Simulation summary

formula & space group & system & observed & method & remark & result \\
\hline
AlP (aluminum phosphide) & - & (110) slab, approximately 10 Å thick, with N on the outermost P sites & - & PBEsol & - & calculated minimum direct band gap 0.347 eV \\
rhombohedral ordered KCl0.5Br0.5(11-20) & R-3m & 6.6 Å thick film & - & PBE & - & IP 5.4 eV \\
orthorhombic Ba2AgSi3 (barium silver silicide) & Fddd & - & - & PET-OMat-S (machine-learned potential) & - & formation energy from the elements -0.4 eV per atom \\
trigonal ordered Sc0.5In0.5N(11-20) & P3m1 & 5.3 Å thick film & - & HSEsol & - & calculated Eg 1.9 eV \\
monoclinic B6P5N & Cm & neutral missing boron atom (site 2 of 4), 36-atom cell, chemical potentials of the pure elements & - & MACE-MPA-0 (machine-learned potential) & - & energy of formation 2.1 eV \\
C4As3PTe2 & - & free-standing 2D crystal & - & PBEsol & - & D(E) averaged from about 0.4 eV below to about 0.4 eV above EF 0.236 states/eV per atom; mixing energy relative to isostructural C2As2Te and C2P2Te sheets -0.573 meV/atom \\
Ge2SbAuTe5 & P3m1 & (11-20) surface, 4.2 Å film & - & PET-OMAD-S (machine-learned potential) & - & specific surface energy 0.2 J/m2 \\
hexagonal Na2CuTiS4 (sodium copper titanium sulfide) & P-6m2 & - & - & r²SCAN & - & D(E) averaged from about 0.4 eV below to about 0.4 eV above EF 0.516 states/eV per atom \\
orthorhombic ordered Sn0.5Ge0.5O2 & Cmmm & - & - & rigid-ion Morse (force field) & - & Hill-averaged shear modulus GH 136.7 GPa; Young's modulus (Voigt–Reuss–Hill average) 346.2 GPa \\
GaVC2 & P63mc & (10-10) surface, 8.6 Å film & - & optB88-vdW & doubtful: it includes the strain energy of another functional's geometry & specific surface energy 1.9 J/m2 \\
R8 Ge & - & neutral interstitial carbon atom, 32-atom cell, chemical potentials of the pure elements & - & r²SCAN & doubtful: it includes the strain energy of another functional's geometry & energy of formation 2.8 eV \\
orthorhombic Ir-Co compound IrCo3 & Cmmm & substitutional zinc impurity at the cobalt site (next to 8 Co and 4 Ir), doped with 8.33% zinc & - & PBEsol & - & D(E) averaged from about 0.4 eV below to about 0.4 eV above EF 1.279 states/eV per atom; degree of spin polarisation around EF -32.06 %; net spin magnetization integrated over the cell 17.74 μ_B; largest atomic spin magnetic moment 1.758 μ_B \\
Fe2CoO3 & I4/mmm & (001) surface, 19.0 Å film & - & PBE & - & magnetization M 1.8 μ_B/atom \\
cubic Ti-Ta-Re compound TiTaRe2 & Fm-3m & neutral titanium antisite on the tantalum site, cell size N_atoms = 32 & - & r²SCAN & - & avg. 1NN radial relaxation around the defect (+ outward, − inward) -0.006 Å; displacement d_max of the most displaced host atom 0.017 Å \\
monoclinic ZnAg5Sb2 (zinc silver antimonide) & Cm & small pair separation & - & PBEsol & - & minimum distance between the two zinc atoms 2.684 Å \\
AlN & Fm-3m & - & AlN (P63mc): volume 10.43 Å³/atom (diffraction) & MEAM (force field) & - & mean atomic volume 9 Å3/atom \\